Within r²SCAN, Fe3Y2B6 [No. 65] is found to have an average Bader volume per Y atom of 12.9 Å3, an average Bader volume per Fe atom of 11.3 Å3 and an average Bader volume per B atom of 9.8 Å3.
Ba3AsN [No. 194] was studied in r2SCAN+rVV10, where its energy offset between the first and second valence bands equals 0.14 eV.
Within r²SCAN, GaInTi2 [No. 123] is found to have a real part of the relative permittivity at 633 nm of 3.7 and an imaginary dielectric function ε2(633 nm) of 17.
PdLaF7 [No. 14] was studied in r²SCAN, where its dNN(Pd–F) equals 1.91 Å and its dNN(La–F) equals 2.30 Å.
MnSn2 [I4/mcm] was studied in r²SCAN, where its atomic volume equals 21 A^3/atom. Measurements on it find a volume of 20.13 Å³/atom (diffraction).
C4H14ClErO9 [No. 15] was studied in r2SCAN+rVV10 (remark: 4f levels left out), where its calculated rate of change of the minimum vertical gap with the natural logarithm of volume equals -0.13 eV and its K equals 30.4 GPa.
BiPd4As2 [No. 136] was studied in r²SCAN, where its mean atoms-in-molecules (AIM) charge on Pd equals -0.16 e, its mean atoms-in-molecules (AIM) charge on Bi equals 0.68 e and its mean atoms-in-molecules (AIM) charge on As equals -0.01 e.
UTlNaCl6 [No. 163] was studied in r2SCAN+U, where its formation energy per atom equals -1.9 eV atom⁻¹.
LaIrO5 [P-1] was studied in r²SCAN, where its spin-orbit-corrected cohesive energy E_coh equals 5.15 eV atom⁻¹.
Within r2SCAN+rVV10, ZnCdSe2 [No. 62] is found to have an electron effective mass for density of states calculations of 0.11 mₑ, a conduction-band effective DOS at 300 K of 9.5e+17 cm⁻³, an energy offset of the second conduction band from the first of 0.74 eV, a mh* of 0.67 mₑ, a density-of-states mass md* for holes of 1.3 mₑ and an effective valence band density of states (300 K) of 3.8e+19 cm⁻³.
PtRb2P2 [No. 63] was studied in r2SCAN+rVV10, where its hole effective mass along the c axis equals 0.18 mₑ.
Within r2SCAN+rVV10, C13H9CdN5S5 [P-1] is found to have an effective mass of holes at 11° to the a-axis of 16 mₑ, a hole effective mass mh* at 10° from the b* axis of 18 mₑ and a mh* (8° from c*) of 41 mₑ.